| Formula | Symmetry | experiment | Theory | Volume [Å³ per atom] |
|---|---|---|---|---|
| Cu₂Ge₃As₂Te₂ | Pc | - | r2SCAN+rVV10 | 24 |
| Mg₂Zn₃Ti₅O₁₅ | R3̄ | - | r2SCAN+U | 10 |
| Ta₆Nb₄O₇ | P4/mmm | - | PBEsol | 13 |
| Sn₂GeOsS₄ | P1 | - | r2SCAN | 22 |
| pyrochlore Sn₂Ta₂O₇ | - | volume = 13.08 Å³/atom (diffraction) | HSEsol | 13 |
| Ge₂Mo₂N₅ | P6₃/mmc | - | r2SCAN | 11 |
| Tl₂BiInS₄ | C2/m | - | r2SCAN | 26 |
| Be₅Si₂N₆ | Pmm2 | - | HSE06 | 8 |
| kyanite (Al2SiO5) | P-1 | volume = 9.17 Å³/atom (298 K, diffraction) | r2SCAN | 9 |
| Zn₂Pt₂GeO₈ | C2/m | - | r2SCAN | 11 |
| Ba5O4 | Immm | - | r2SCAN+rVV10 | 24 |
| Cu₁₁CoIn₄S₁₆ | P4̄m2 | - | r2SCAN+rVV10 | 19 |